Simulation summary

Bi2TiAlO6 [P4/mmm] by PBEsol => volume 11.5 Å³/atom
B4N3P [P-43m] by r²SCAN => volume 7.3 Å³/atom
SrPbPI [Pmm2] by PBE => volume 45.5 Å³/atom
TaGe [F-43m] by PBE => volume 25.0 Å³/atom
Ti8Mo4CN3 [P-3m1] by r²SCAN => volume 13.2 Å³/atom
LiIrIn2 [Fm-3m] by vdW-DF-cx => volume 17.2 Å³/atom [observed: volume = 16.88 Å³/atom (diffraction)]
Li2TaSbO6 [P4/m], pressure: 3 GPa by PBE => volume 11.3 Å³/atom
In3Al2BAs6 [Cm] by PBE => volume 24.5 Å³/atom
InAuSb2 [P3m1] by MACE-MPA-0 (machine-learned potential) => volume 32.9 Å³/atom
Na2PdGeO4 [P-3m1] by PET-OMat-S (machine-learned potential) => volume 14.5 Å³/atom
Mn2SbBr [R3m] by LDA => volume 21.2 Å³/atom
MgLaTl [P-62m], -1.6% uniaxial strain along [11-20] by PBEsol => volume 27.4 Å³/atom [observed: unstrained MgLaTl (P-62m): volume = 28.07 Å³/atom (diffraction)]
Sr2ZrFeO6 [Fm-3m], +1.6% [110] uniaxial strain by PBE => volume 12.6 Å³/atom
Sb2STe2 [R3m], pressure: 1.5 GPa by PBE+D3(BJ) => volume 27.5 Å³/atom
ZrSSe [P-3m1] by GFN1-xTB (tight binding) (remark: doubtful: it relaxed to a cell whose proportions differ from the given one's by over 8%) => volume 22.5 Å³/atom
zinc-blende indium antimonide [F-43m] by PBEsol => volume 34.3 Å³/atom [observed: volume = 33.98 Å³/atom (diffraction)]
AuCu3-type ScIn3 [Pm-3m] by SevenNet-0 (machine-learned potential) => volume 23.4 Å³/atom [observed: volume = 22.18 Å³/atom (diffraction)]
SiGeC14 [Imm2], +3% biaxial strain in the (001) plane by PET-OMAD-S (machine-learned potential) => volume 7.3 Å³/atom
3C-silicon carbide [F-43m], +1% [110] uniaxial strain by MEAM (force field) => volume 10.4 Å³/atom [observed: unstrained SiC (F-43m): volume = 10.35 Å³/atom (diffraction)]
AuCuSb2 [P-3m1] by revPBE+D3(BJ) => volume 20.7 Å³/atom
zinc-blende SnGe, pressure: 1.5 GPa by PBE => volume 29.1 Å³/atom
CuCrAsI [R3m], +3% (0001) biaxial strain by CHGNet 0.3.0 (machine-learned potential) => volume 25.3 Å³/atom
rock-salt vanadium carbide [Fm-3m], +1% (001) biaxial strain by PBEsol => volume 8.9 Å³/atom [observed: unstrained VC (Fm-3m): volume = 9.14 Å³/atom (diffraction)]
AuVOSe [Pmm2] by PBEsol => volume 16.3 Å³/atom
stishovite (silica) [P4_2/mnm], -3% [100] uniaxial strain by PET-OMat-S (machine-learned potential) => volume 7.9 Å³/atom [observed: unstrained SiO2 (P42/mnm): volume = 7.77 Å³/atom (diffraction)]
Ni4SiGe3 [Pm] by PBE => volume 13.5 Å³/atom
alpha-CsPbI3 [Pm-3m] by CHGNet 0.3.0 (machine-learned potential) => volume 52.7 Å³/atom [observed: CsPbI3 (Pnma): volume = 44.39 Å³/atom (293 K, diffraction)]
rammelsbergite (nickel diarsenide), +0.8% (001) biaxial strain by WC => volume 16.5 Å³/atom [observed: unstrained NiAs2 (Pnnm): volume = 16.29 Å³/atom (diffraction)]
Tl2Te5 [I4/m] by PBE => volume 37.4 Å³/atom
InGaAl2O6 [R3], +0.8% [0001] uniaxial strain by PBE => volume 10.2 Å³/atom
stannite-type copper zinc germanium selenide by LDA => volume 21.5 Å³/atom [observed: volume = 21.73 Å³/atom (diffraction)]
HfZrCl6 [P312], at 4.5 GPa by LDA => volume 19.7 Å³/atom